LaAu2In2 (space group I4/mmm) by PBEsol => ρ(300 K) 21.4 μΩ cm
Sr-Mg-In compound SrMg2In (space group F-43m) by PBEsol (remark: doubtful) => mean density of states in a window of roughly ±0.2 eV centred on EF 0.417 states/eV per atom, mean Fermi velocity ⟨vF⟩ 7.021 10⁵ m/s
BaMg2Cu (space group R3m), on the lattice of BaMg2Au by PBEsol => basal-plane resistivity scaling figure of merit (ρ0λ) 12.90 10⁻¹⁶ Ω m², out-of-plane (c-axis) ρλ product 24.59 10⁻¹⁶ Ω m²
indium hafnium antimonide (InHfSb) (space group P4/nmm) by PET-OMat-S (machine-learned potential) => shear modulus (VRH average) 19.04 GPa, VRH-averaged elastic modulus E 52.82 GPa, single-crystal elastic constant C11 89.05 GPa, single-crystal elastic constant C12 86.32 GPa, single-crystal elastic constant C13 55.19 GPa, single-crystal elastic constant C33 129.3 GPa
molybdenum nitride (MoN2) (space group P-6m2) by PBEsol (remark: without LO-TO splitting) => highest optical phonon frequency at Γ 1095 cm^-1
wurtzite BP (space group P63mc), -3.6% uniaxial strain along [0001], other dimensions held by SOGGA11 (remark: without LO-TO splitting) => highest optical phonon frequency at Γ 848 cm^-1 [observed: unstrained BP (zinc blende, F-43m): highest zone-centre phonon 794 cm⁻¹ (300 K, Raman scattering)]
magnesium mercury sulfide (Mg3HgS4) (space group Cmmm) by HSE06 (remark: doubtful) => orientationally averaged effective hole mass (harmonic average) 0.452 m0
MgZnTe2 (space group P-4m2), -2.4% uniaxial strain along [001] by PBEsol => atomic volume 30.5 Å³ per atom
Ti-Mo compound TiMo5 (space group Cmmm) by HSE03 => mean density of states in a window of roughly ±0.2 eV centred on EF 0.395 states/eV per atom
CuGePS (space group R3m), shear strain of +2.25% between the [1-100] and [11-20] directions by HSE06 (remark: doubtful) => calculated smallest direct gap 0.603 eV
barium oxide (BaO2) (space group Cmcm), uniaxial [010] strain of -1.2% by SevenNet-l3i5 (machine-learned potential) => strain-induced change in total energy 0.079 meV/atom, applied uniaxial stress (σ > 0 for tension) -0.094 GPa
Pb2Nb2O7 (space group Cmc21) by PBEsol => atomic volume 14.1 Å³ per atom